According to GGA-PBEsol, SrCa2Sn4 in #71 has a volume of 30.5 Å³ per atom. At the PET-MAD-S 1.6 (machine-learned potential) level, alpha-Ga2O3 in #167 shows a volume of 9.7 Å³ per atom. Measurements on Ga2O3 (C2/m) find a volume of 10.44 Å³/atom (273 K, diffraction). According to vdW-DF2, MgLa3O in #221 has a volume of 28.8 Å³ per atom. At the rVV10 level, CH3N3O2Se in P-1 (at 6 GPa) shows a volume of 9.8 Å³ per atom. According to r²SCAN, In7GaSb8 in #115 (-0.8% uniaxial strain along [110]) has a volume of 34.4 Å³ per atom. At the r²SCAN level, Co4RhNiAl6 in #44 (-1% uniaxial strain along [001]) (remark: doubtful) shows a volume of 11.8 Å³ per atom. According to HSE06+D3, Xe in #194 (remark: doubtful: the cell may not be fully relaxed) has a volume of 72.0 Å³ per atom. According to GFN1-xTB (tight binding), WMoS4 in #35 (remark: doubtful: it relaxed to a cell whose proportions differ from the given one's by over 8%) has a volume of 17.4 Å³ per atom. According to PET-OMat-S (machine-learned potential), CsCdCoH6 in #149 (at 6 GPa) has a volume of 12.1 Å³ per atom. According to PET-OMat-S (machine-learned potential), TiVB2 in #38 has a volume of 9.8 Å³ per atom. According to GGA-PBEsol, Mo2C in #62 has a volume of 12.2 Å³ per atom. According to MACE-MPA-0 (machine-learned potential), AuPdCo6In4 in #156 has a volume of 15.1 Å³ per atom. At the r²SCAN level, ZrSiC2 in #186 shows a volume of 13.4 Å³ per atom. At the LAK level, Pt3Al in Pm-3m (-1.6% biaxial strain in the (110) plane) shows a volume of 14.9 Å³ per atom. At the LDA level, MgGa2GeO6 in #148 shows a volume of 10.3 Å³ per atom. At the GGA-PBEsol level, PuRu2Si2 in #69 (+1.2% biaxial strain in the (001) plane) (remark: not the ground state) shows a volume of 16.4 Å³ per atom.